Comparing methods with experiment: lattice constant a

BaGe4O9 (P321): calculated: r²SCAN 11.65 Å | experiment: 11.61 Å (X-ray powder diffraction)
Zr3Sb (I-4): calculated: r²SCAN 11.4 Å | experiment: 11.335 Å (polycrystal, powder X-ray diffraction)
Gd5Si3 (P63/mcm): calculated: PBE 8.587 Å; r²SCAN 8.612 Å; optB88-vdW 8.557 Å; HSE06 8.619 Å; r²SCANh 8.622 Å; PBE0 8.61 Å; HSE06+D3 8.481 Å; PBEsol 8.486 Å | experiment: 8.51 Å (Mn5Si3 type); 8.513 Å (diffraction); 8.507 Å (Mn5Si3 type)
ThSb2 (P4/nmm): calculated: PBEsol 4.366 Å; r²SCAN 4.407 Å | experiment: 4.34 Å (C38); 4.344 Å (tetragonal); 4.35 Å (Fe2As type); 4.353 Å (Cu2Sb type (C38), X-ray diffraction)